When filled beta-manganese Mo<sub>3</sub>Co<sub>2</sub>N is calculated with r²SCAN, the ratio of the two largest principal plasma energies (smaller/larger) is 1, the total solar absorptance of a smooth, flat surface is 36 %, the T<sub>vis</sub> (daylight, 200 nm thick film) is 0.00 %, the localised surface plasmon Q factor (−ε<sub>1</sub>/ε<sub>2</sub>) for 555 nm light is 0.09, the 555 nm reflectivity is 63 % and the difference in %R between polarizations (λ = 555 nm) is 0 points.
When titanium tin oxide (Ti<sub>3</sub>Sn<sub>7</sub>O<sub>20</sub>) [#65] is calculated with r²SCAN+rVV10, the ΔE<sub>f</sub> is -2.35 eV/atom.
Experimentally, Si2ON2 (Cmc21) has a refractive index of 1.74 (at 589 nm, least principal value). We ran r²SCAN, of the electrons alone, at long wavelengths on sinoite (disilicon dinitride oxide) and found that its refractive index (RI) is 1.790 and its optical birefringence is 0.104.
We ran r²SCAN+U on tin vanadium oxide (SnVO<sub>4</sub>) [#65] and found that its phonon mean free path at 50% cumulative lattice thermal conductivity at 300 K (BTE, r2SCAN+U) is 33.8 nm and its r2SCAN+U BTE 4ph share of heat-carrying phonon scattering at T = 300 K is 5.4 %.
When scandium indium sulfide (ScInS<sub>3</sub>) [#36] is calculated with r²SCAN+rVV10, the lattice contribution to the thermal conductivity along b at 300 K (Boltzmann transport, r2SCAN meta-GGA) is 1.36 W/mK, the r2SCAN BTE mean free path Λ<sub>50</sub> at 50% thermal conductivity accumulation at 300 K is 50.5 nm, the average lattice thermal conductivity κ<sub>L</sub> at 300 K without isotope scattering (Boltzmann transport equation, r2SCAN) is 4.93 W/mK and the relative weight of four-phonon processes in the scattering of heat-conducting phonons at 300 K (r2SCAN Boltzmann transport) is 13.9 %.
When KZn(CO3)F [P-6c2] is calculated with r²SCAN+rVV10, the bulk modulus B is 66 GPa.
When intermetallic Ti<sub>3</sub>Pd<sub>4</sub> [#148] is calculated with r²SCAN, the bulk modulus B is 171 GPa.
When MgAl<sub>2</sub>S<sub>4</sub> (magnesium thioaluminate) [#227] is calculated with r²SCAN, the ΔE<sub>f</sub> is -1.38 eV/atom.
We ran r²SCAN on barium zirconium oxide (Ba<sub>4</sub>Zr<sub>3</sub>O<sub>10</sub>) [#139] (remark: without LO-TO splitting) and found that its highest phonon wavenumber at q = 0 (without LO–TO splitting) is 696 cm-1.
When a (11-20) slab of barium calcium yttrium oxide (BaCa<sub>2</sub>Y<sub>6</sub>O<sub>12</sub>) [#174] is calculated with r²SCAN, the surface formation energy is 1.13 J/m^2.
When a (1 1 0)-oriented intermetallic La<sub>5</sub>Hg<sub>2</sub> surface [#15] is calculated with r²SCAN, the vacuum work function is 2.85 eV.
We ran linear response in PBEsol on B1 N1 Nb2 [#63] and found that its electron-phonon coupling constant is 0.49.
We ran r²SCANh on Ag1 B1 O4 Zn2 [#7] and found that its ε(0) is 9.3.
When CsMg4P3 [P4/mmm] is calculated with HSEsol, the volume per atom is 24.6 Å³/atom.
We ran r²SCAN on Sc2TiN3 [Immm] (spin-orbit: if heavy) and found that its lowest principal value of ρ<sub>e</sub>-ph at 300 K from r2SCAN with any correction for spin-orbit interaction is 16.46 μΩ cm, its ratio of worst-direction to best-direction resistivity in r2SCAN, after any SOC correction is 1.12, its phonon-limited resistivity at 77 K from the Ziman formula (r2SCAN, including any spin-orbit correction) is 0.91 μΩ cm, its (1/ρ)(dρ/dT) of the phonon-limited resistivity at 300 K in r2SCAN with any SOC correction is 0.485 % per K, its τ<sub>Drude</sub> (300 K, r2SCAN, SOC-corrected where applicable) is 11.3 fs and its ħω_p (r2SCAN, incl. any SOC correction) is 4.99 eV.
We ran Meep, on r²SCAN on intermetallic BaAg<sub>2</sub>Sn<sub>2</sub> [#139] and found that its wire-grid extinction ratio (ER) at λ = 365 nm is 24.8 dB and its WGP transmittance at 365 nm is 65 %.